According to rev-vdW-DF2, hexagonal-diamond Ge (P63/mmc) (+3% uniaxial strain along [11-20]) has a mean atomic volume of 24.7 Å³/atom. Experiment gives unstrained Ge (Fd-3m) a volume of 22.63 Å³/atom (298 K, diffraction). At the PET-OMAD-S (machine-learned potential) level, rhombohedral Cd3Zn2S3Se2 (R3m) shows a mean atomic volume of 23.8 Å³/atom. At the r2SCAN level, rhombohedral ordered In0.4Ga0.6P (R3m) shows a mean atomic volume of 22.4 Å³/atom. According to rev-vdW-DF2, BiGaSe2Te (P3m1) (at 1.5 GPa) has a mean atomic volume of 26.1 Å³/atom. At the PBEsol level, trigonal CaZn2P2 (P-3m1) (biaxial ε∥ = -1.5%, (11-20) plane) shows a mean atomic volume of 18.1 Å³/atom. When unstrained CaZn2P2 (P-3m1) is measured, the volume is 19.31 Å³/atom (diffraction). According to PBE, orthorhombic Hf3WO8 (Cmmm) has a mean atomic volume of 12.4 Å³/atom. At the PBE level, trigonal ordered Ga0.5Al0.5As (P3m1) (pressure: 1.5 GPa) shows a mean atomic volume of 23.1 Å³/atom. At the LDA level, cubic K2SiF6 shows a mean atomic volume of 12.5 Å³/atom. As measured, it has a volume of 14.99 Å³/atom (diffraction). According to MACE-MPA-0 (machine-learned potential), NiCuAl2 (P4/mmm) (+0.5% biaxial strain in the (100) plane) has a mean atomic volume of 12.5 Å³/atom. At the PBE level, trigonal La2MgIn9 (P-3m1) (biaxial ε∥ = -1.5%, (0001) plane) shows a mean atomic volume of 26.4 Å³/atom. At the GFN1-xTB (tight binding) level, hexagonal ordered Si0.5Sn0.5 (P63/mmc) shows a mean atomic volume of 19.0 Å³/atom. According to MACE-MPA-0 (machine-learned potential), tetragonal La2FeTiO6 (P4/mmm) (pressure: 6 GPa) has a mean atomic volume of 12.0 Å³/atom.